1. sylvite (muriate of potash), (110) surface plane, 9.0 Å slab: DFT-PBE E_vac − E_VBM 5.84 eV [lab value: KCl (Fm-3m): ionisation energy = 8.6 eV (slow-electron absorption)]